Simulation summary

With r2SCAN, we obtain for cubic Ca3 Mg1 O4 (I-43m) an atomic volume of 12.7 Å³ per atom.
With r²SCAN+rVV10, we obtain for tetragonal ordered Hg0.5Cd0.5BeTe2 (I-4) an atomic volume of 27.7 Å³ per atom.
With r²SCAN+rVV10, we obtain for orthorhombic ordered Cu3Te1.5S0.5 (P222) an atomic volume of 18.4 Å³ per atom.
With r2SCAN, we obtain for orthorhombic C1 Mn2 (Pbcn) an atomic volume of 10.5 Å³ per atom.
With r2SCAN, we obtain for monoclinic Cs4 F9 K1 O3 Sn1 W1 (Pm) an atomic volume of 20.2 Å³ per atom.
Calculations on rhombohedral As2 K6 Pd1 (R-3m) with r²SCAN+rVV10 yield an atomic volume of 31.4 Å³ per atom.
Calculations on Heusler Ni2MnSb with r2SCAN yield an atomic volume of 13.7 Å³ per atom. In the lab, it shows a volume of 13.50 Å³/atom (diffraction).
With r²SCANh, we obtain for monoclinic Cu12 Se24 Si6 Sr5 Zr1 (C2) an atomic volume of 23.1 Å³ per atom.
Calculations on monoclinic ordered Cs0.5Na0.5Sr3Nb8O16 (Pm) (spin-unpolarized) with r2SCAN yield an atomic volume of 13.9 Å³ per atom.
With r2SCAN, we obtain for hexagonal Al9 Ba1 Ir2 (P6/mmm) (spin-unpolarized) an atomic volume of 19.4 Å³ per atom.
Calculations on half-Heusler LiCdP (F-43m) with r²SCAN+rVV10 yield an atomic volume of 18.6 Å³ per atom.
Calculations on TlCu6Pd25S14 (Cm) with r2SCAN yield an atomic volume of 15.6 Å³ per atom.